Calculated properties

hybrid DFT (HSE06) gives rhombohedral Ba3Cr2O8 (space group R-3m, rhombohedral) (r2SCAN+U relaxed structure) (remark: on the structure from r²SCAN+U, of the electrons alone, at long wavelengths) a refractive index (RI) of 1.93 and a birefringence δ of 0.0129.

When MgS (Fm-3m) is measured, the refractive index is 2.271 (at 589 nm, 298 K). r²SCAN with independent particles and r²SCAN's gap, at long wavelengths gives rocksalt MgS (space group Fm-3m, cubic) (single point on the r2SCAN geometry) a refractive index (RI) of 2.27 and a birefringence δ of 0.000.

Experimentally, BrNa (Fm-3m) has a refractive index of 1.631 (at 750 nm). r²SCAN+rVV10 with independent particles and G0W0's gap, at long wavelengths predicts that rocksalt BrNa (r2SCAN+rVV10 optimized structure) has a refractive index (RI) of 1.61 and a birefringence δ of 0.000.

As measured, PbS (Fm-3m) has a refractive index of 4.29 (at 619.9 nm). HSEsol predicts that galena (PbS) (remark: of the electrons alone, at long wavelengths) has a refractive index (RI) of 3.83 and a birefringence δ of 0.000.

DFT (PBEsol) gives α-NbO2 (space group I41/a, tetragonal) (single point on the r2SCAN geometry) (remark: on the structure from r²SCAN, of the electrons alone, at long wavelengths) a refractive index (RI) of 3.69 and a birefringence δ of 0.336.

In the lab, Si (Fd-3m) shows a refractive index of 3.4 (rounded). PBE+D3 predicts that c-Si (remark: of the electrons alone, at long wavelengths) has a refractive index (RI) of 3.59 and a birefringence δ of 0.000.

Measurements on CaMgO6Si2 (C2/c) find a refractive index of 1.695 (powder, white light) and a size of the birefringence of 0.029 (diopside, single crystal, natural gem mineral). RPBE gives diopside (CaMgO6Si2) (remark: of the electrons alone, at long wavelengths) a refractive index (RI) of 1.72 and a birefringence δ of 0.0422.

Experimentally, B2CuO4 (I-42d) has a refractive index of 1.75 (at 589 nm) and a size of the birefringence of 0.0031 (at 800 nm, 293 K, static birefringence at the 1.55 eV probe energy). hybrid DFT (HSE06) gives tetragonal B2CuO4 (space group I-42d, tetragonal) (r2SCAN+rVV10 optimized structure) (remark: on the structure from r²SCAN+rVV10, of the electrons alone, at long wavelengths) a refractive index (RI) of 1.77 and a birefringence δ of 0.0238.